Calculated properties

compound & space group & system & functional & remark & result & lab value \\
\hline
orthorhombic Cs$_2$Pd$_3$Se$_4$ (cesium palladium selenide) & Fddd & - & DFT (PBEsol) & - & mean atomic volume 28.2 Å³ per atom & - \\
spinel magnesium orthogermanate & - & +2% (110) biaxial strain & AM05 & - & conduction-band effective mass 0.31 m_0 & - \\
hexagonal IrNiSi (iridium nickel silicide) & P6$_3$/mmc & - & revPBE & - & lowest ω$_{opt}$(Γ) (< 0 if imaginary) -112.9 cm^-1 & - \\
ordered W$_{0.5}$Mo$_{0.5}$S$_2$ & - & 2D slab, strained -0.75% along both in-plane axes & DFT (PBE) & - & CBM depth below vacuum 3.99 eV & - \\
W3MoS8 & Imm2 & -1.5% uniaxial strain along [100] & GFN1-xTB (tight binding) & - & strain energy per atom 2.277 meV/atom; uniaxial stress (tension positive) -2.900 GPa & - \\
rhombohedral AgCuNiSn intermetallic & R3m & - & r2SCAN+rVV10 & - & D(E) averaged from about 0.2 eV below to about 0.2 eV above E$_F$ 0.395 states/eV per atom & - \\
hexagonal Ir$_6$GeSi$_2$ & P-6 & - & r2SCAN meta-GGA & - & mean atomic volume 14.3 Å³ per atom & - \\
CdCl2-type nickel chloride & - & under 3 GPa pressure & SCAN & - & maximum spin magnetic moment on a single atom 1.607 μB & NiCl2 (CdCl2 type, R-3m) at ambient pressure: ordered moment 2.11 μB (for Ni) \\
Ca$_2$LaO$_6$Ru & #148 & - & HSE06@PBE & not the ground state & calculated bandgap 2.35 eV & - \\
orthorhombic arsenic & Cmce & uniaxial strain ε = -1.5% along [001] & DFT-LDA & - & mean atomic volume 21.0 Å³ per atom & unstrained As (Cmce): volume 22.13 Å³/atom (diffraction) \\
tetragonal ordered PbHf$_{0.5}$Ti$_{0.5}$O$_3$ & I4mm & under 7.5 GPa pressure & r2SCAN meta-GGA & doubtful & conduction-band effective mass 0.88 m_0 & - \\
trigonal MoWNi intermetallic & P3m1 & - & PET-OMat-S (machine-learned potential) & without LO-TO splitting & highest phonon wavenumber at q = 0 (without LO–TO splitting) 221 cm^-1 & - \\
NbPtTe4 & P2/m & at 1.5 GPa & DFT-LDA & - & D(E) averaged from about 0.2 eV below to about 0.2 eV above E$_F$ 0.659 states/eV per atom & - \\
Li3AuI4 & I4/mmm & - & DFT (PBE) & - & bulk elastic modulus 25 GPa & - \\
orthorhombic HfWV$_2$O$_8$ (hafnium tungsten vanadium oxide) & Cmm2 & - & PET-OMat-S (machine-learned potential) & - & bulk elastic modulus 199 GPa & - \\
cubic MnFe$_2$Si (manganese iron silicide) & Fm-3m & - & DFT (PBEsol) & - & D(E) averaged from about 0.2 eV below to about 0.2 eV above E$_F$ 1.003 states/eV per atom; mean Fermi velocity ⟨v$_F$⟩ 1.307 10⁵ m/s; spin polarisation of the electronic states near the Fermi level 98.06 %; maximum spin magnetic moment on a single atom 2.431 μB & - \\